formula; space group; case; measured; functional; remark; result
TaWNi12Ga2; I4/mmm; -; -; MACE-MPA-0 (machine-learned potential); -; volume 11.7 Å³/atom
CaLa3Pt2Si2; Cm; -; -; DFT-PBEsol; -; "density of states within about 0.4 eV of the Fermi level 0.772 states/eV per atom; energy relative to the Pm order 3.915 meV/atom"
Al2 Ga1 In1 Sb4; P222, No. 16; [010]–[100] shear strain: +3.38%; -; PET-MAD-S 1.6 (machine-learned potential); -; "energy relative to the unstrained cell 1.945 meV/atom; shear stress 0.758 GPa"
Zr2TiWSi4; Pm; +2.25% biaxial strain in the (001) plane; -; SCAN; -; density of states within about 0.2 eV of the Fermi level 0.536 states/eV per atom
C10H10O4S2; P-1, No. 2; -; volume 10.29 Å³/atom (296 K, diffraction); rVV10; -; volume 9.8 Å³/atom
Cs1 H8 Pd2 Rb3; P-4, No. 81; under 4 GPa; -; DFT (LDA); doubtful; hole mass (harmonic mean over directions) 7.332 m_e
Mo3 Ni2 O8; P6_3mc, No. 186; (0001) plane strained biaxially by +1%; unstrained Mo3 Ni2 O8 (hexagonal, polar honeycomb M2Mo3O8 type, P63mc): ordered moment 1.47 μB (single crystal, for Ni, 2 K, single-crystal neutron diffraction); DFT (r2SCAN); doubtful: this method may have relaxed the cell to another structure than the given one; "density of states within about 0.4 eV of the Fermi level 0.278 states/eV per atom; spin polarisation near the Fermi level -59.53 %; largest spin moment on one atom 1.648 μB; energy relative to the unstrained cell 2.549 meV/atom; mean in-plane stress, positive in tension 3.700 GPa"
C2 N2 S2 Se1; Pnma, No. 62; under 1 GPa; C2 N2 S2 Se1 (Pnma) at ambient pressure: volume 20.39 Å³/atom (diffraction); rVV10; -; volume 18.1 Å³/atom
Ni5PbGe; P4/mmm; on the lattice of Pt5PbGe; -; DFT (r2SCAN); -; "density of states within about 0.2 eV of the Fermi level 0.483 states/eV per atom; shear modulus (Hill average) 19.56 GPa; Young's modulus (Hill average) 47.35 GPa; elastic constant C11 66.56 GPa; elastic constant C12 23.03 GPa; elastic constant C13 8.55 GPa"
Ni1 Pd5 Si3; I-4m2, No. 119; -1.5% strain along [100], no Poisson relaxation; -; HSEsol; -; theoretical band gap 0.00 eV
Fe5 Ni1 Si2; P-4m2, No. 115; -; -; DFT (r2SCAN); -; "density of states within about 0.2 eV of the Fermi level 0.573 states/eV per atom; spin polarisation near the Fermi level -31.84 %; largest spin moment on one atom 2.726 μB"
ZrMn6GaSn5; P-6m2; -; -; HSE12s; -; theoretical band gap 0.00 eV
Cl1 Co1 H1 O1; P6_3mc, No. 186; up-down-up-down spin configuration; -; hybrid DFT (HSE06); -; theoretical band gap 3.82 eV
Nb1 O6 Rb2 Ta1; Imm2, No. 44; [010]–[100] shear strain: +2.25%; -; DFT (r2SCAN); doubtful; hole mass (harmonic mean over directions) 1.655 m_e
Co7Ni5; Pmm2; +3% uniaxial strain along [001], other dimensions held; -; DFT (r2SCAN); -; magnetic moment 1.35 μB/atom
Cu4 Pd1; P4_2/m, No. 84; (001) plane strained biaxially by -1.2%; unstrained Cu4 Pd1 (P42/m): volume 12.44 Å³/atom (diffraction); PET-MAD-S 1.6 (machine-learned potential); -; volume 12.1 Å³/atom
Al1 V3; Cmcm, No. 63; -; -; RPA@r2SCAN; -; formation energy -0.18 eV/atom
C6H8N2O2; P2_1/c, No. 14; -; a = 3.997, b = 8.918, c = 8.925 Å (single crystal, 173 K, single-crystal X-ray diffraction, on the paper's own axes); HSE06+D3; -; "lattice constant a 4.102 Å; lattice constant b 8.868 Å; lattice constant c 8.761 Å; density 1.498 g/cm³; mean distance to the nearest neighbour 1.162 Å; β of the conventional cell 102.9 °"
GdTe2; P4/nmm; -1% uniaxial strain along [001]; -; mBEEF; -; "spin polarisation near the Fermi level -5.31 %; largest spin moment on one atom 6.846 μB"
Ga5 In2 P5 Sb2; R3m, No. 160; -; -; hybrid DFT (HSE06); -; theoretical smallest direct gap 0.354 eV
Ga1 U1 Zn1; P6_3/mmc, No. 194; -; -; DFT (r2SCAN); doubtful; lowest optical phonon at the zone centre (negative if imaginary) 48.03 cm⁻¹
ScAl2CNO; R-3m; -; -; MACE-MPA-0 (machine-learned potential); -; lowest optical phonon at the zone centre (negative if imaginary) 106.1 cm⁻¹
Bi1 C2 Li1 Zr4; P-6m2, No. 187; -; -; MACE-MPA-0 (machine-learned potential); without LO-TO splitting; highest zone-center phonon 437 cm-1
Ag8 Cu1; C2/m, No. 12; (100) plane strained biaxially by +3%; -; DFT (r2SCAN); -; "density of states within about 0.2 eV of the Fermi level 0.254 states/eV per atom; energy relative to the unstrained cell 14.01 meV/atom; mean in-plane stress, positive in tension 4.335 GPa"
monoclinic Ag2CO3; -; +2% strain along [001], no Poisson relaxation; unstrained Ag2CO3 (monoclinic, P21/m): band gap 2.5 eV; DFT (LDA); -; theoretical band gap 0.61 eV
Ge1 Sb2 Se6 Si1; R-3, No. 148; R-3 ordering, 100% unlike pairs; -; r2SCAN+rVV10; -; electron effective mass 0.16 m_e
Cu4 La2 P3; I-4m2, No. 119; -; -; MACE-MPA-0 (machine-learned potential); -; "elastic constant C44 28.33 GPa; Poisson's ratio (Hill average) 0.307; longitudinal speed of sound in a polycrystal 4.744 km/s; transverse speed of sound in a polycrystal 2.503 km/s; elastic Debye temperature 319.4 K"
Ga1 In2 N4 Sc1; I-4m2, No. 119; -; -; hybrid DFT (HSE06); -; "density 7.206 g/cm³; mean distance to the nearest neighbour 2.172 Å; lattice constant a 4.550 Å; lattice constant c 8.911 Å; mean distance from the In site to its 6 nearest neighbours 2.290 Å"
Ga1 La1 Y3 Zn3; R-3m, No. 166; R-3m ordering, 50% unlike pairs; -; DFT-PBEsol; -; volume 22.8 Å³/atom
C7H7NO2Te4; P2_1/c, No. 14; -; -; PBEsol+D3(BJ); -; electron effective mass 3.59 m_e
Al4 Ni2 Pt1 Ti1; R3m, No. 160; -; -; DFT (r2SCAN); -; density of states within about 0.2 eV of the Fermi level 0.618 states/eV per atom
C3 Nb4 P1; R-3m, No. 166; -; -; r2SCAN+SOC; -; formation energy -0.70 eV/atom